Computed values

formula & symmetry & method & electronic contribution to the dielectric constant from r2SCAN & expt. \\
\hline
Pb$_{2}$TlBr$_{5}$ & I4/mcm & DFT (r2SCAN) & 5.45 & - \\
tetragonal InTlSe$_{2}$ & I4/mcm & DFT (r2SCAN) & 8.48 & - \\
NaCsTe & P4/nmm & DFT (r2SCAN) & 3.97 & - \\
Ba$_{3}$Si$_{2}$B$_{6}$O$_{16}$ & P$\bar{1}$ & DFT (r2SCAN) & 2.90 & - \\
Cs$_{2}$SiF$_{6}$ & P$\bar{3}$m1 & DFT (r2SCAN) & 2.01 & - \\
zuktamrurite (FeP$_{2}$) & - & DFT (r2SCAN) & 18.36 & - \\
TiOSe & R$\bar{3}$m & DFT (r2SCAN) & 14.61 & - \\
V2O5 & C2/m & DFT (r2SCAN) & 4.81 & V2O5 (Pmmn): electronic permittivity 4 \\
KVO$_{9}$S$_{2}$ & P2$_{1}$2$_{1}$2$_{1}$ & DFT (r2SCAN) & 3.06 & - \\
sphalerite-type CdTe & - & DFT (r2SCAN) & 7.49 & electronic permittivity 7.1 \\
K$_{2}$BaO$_{4}$ & Ibam & DFT (r2SCAN) & 2.75 & - \\
Ca2MgMoO6 & P21/c & DFT (r2SCAN) & 4.46 & - \\
AlZn$_{2}$CuSe$_{4}$ & I$\bar{4}$ & DFT (r2SCAN) & 6.71 & - \\
TaFrCl$_{6}$ & P6$_{3}$mc & DFT (r2SCAN) & 2.65 & - \\
TlCsF$_{3}$ & R$\bar{3}$ & DFT (r2SCAN) & 2.88 & - \\
Be$_{2}$B$_{2}$O$_{5}$ & P2$_{1}$ & DFT (r2SCAN) & 2.91 & - \\